First-principles data

ZB indium arsenide, -1.6% equibiaxial strain in (001) by PBEsol => volume 28.4 Å³/atom [experiment: unstrained InAs (F-43m): volume 27.79 Å³/atom (diffraction)]
Mg₂WB₆ (space group P6/mmm, No. 191) by PBEsol => volume 9.1 Å³/atom
AuPbO₂ (space group P6₃/mmc, No. 194) by PBE => volume 19.0 Å³/atom
RuTa3O8 (space group Cmmm) by PET-OMat-S (machine-learned potential) => volume 11.8 Å³/atom
MoTeSe (space group R3m) by r2SCAN+rVV10 => volume 23.1 Å³/atom
halite (sodium chloride), uniaxially strained by +2% along [001] by LDA => volume 21.0 Å³/atom [experiment: unstrained NaCl (Fm-3m): volume 21.99 Å³/atom (293 K, diffraction)]
lithium manganese(III) oxide (LiMnO₂) (space group Fddd, No. 70) by PBEsol => volume 9.0 Å³/atom [experiment: LiMnO2 (Pmmn): volume 9.24 Å³/atom (diffraction)]
Zn₂SSe (space group P3m1, No. 156) by PBE+SOC => volume 21.8 Å³/atom